With r²SCAN, we obtain for Ni2Co2MgY in Imm2 a calculated E_gap of 0.00 eV. With r²SCAN, we obtain for Ta2ON2 in Pnma a calculated E_gap of 0.48 eV. With r2SCAN+rVV10, we obtain for PoTe in P3221 a calculated E_gap of 0.16 eV. With HSE06, we obtain for Al(OH)F2 in Cc a calculated E_gap of 8.00 eV. With PBE, we obtain for CrLiNaO4 in Cmcm a calculated E_gap of 2.61 eV. Calculations on ScZn3RbS5 in R3m with HSEsol yield a calculated E_gap of 2.73 eV. With HSE06, we obtain for SnPtI6 in R3 a calculated E_gap of 1.03 eV. Calculations on Mn2CrSr2P3 in P3m1 with r²SCAN yield a calculated E_gap of 0.00 eV. Calculations on AuNaF6 in R-3 with HSE06 yield a calculated E_gap of 4.68 eV. Calculations on Cd2CaGe2 in I4/mmm with r²SCAN yield a calculated E_gap of 0.00 eV. Calculations on PaCsF6 in R-3 with r²SCAN yield a calculated E_gap of 4.87 eV. With HSE06, we obtain for NaSr5Si2Bi in Imm2 a calculated E_gap of 1.01 eV. Calculations on NaMgN in Pbcm with HSE06 yield a calculated E_gap of 1.67 eV. Calculations on SrCs2Cl4 in I4/mmm with r2SCAN+rVV10 yield a calculated E_gap of 5.50 eV. With HSE06, we obtain for Pt3Rb2Se4 in Fddd a calculated E_gap of 2.16 eV. Calculations on sulvanite-type TaCu3Se4 in P-43m with DD-r2SCANH with spin-orbit coupling yield a calculated E_gap of 2.66 eV. When it is measured, the band gap is 2.43 eV (powder, optical absorption).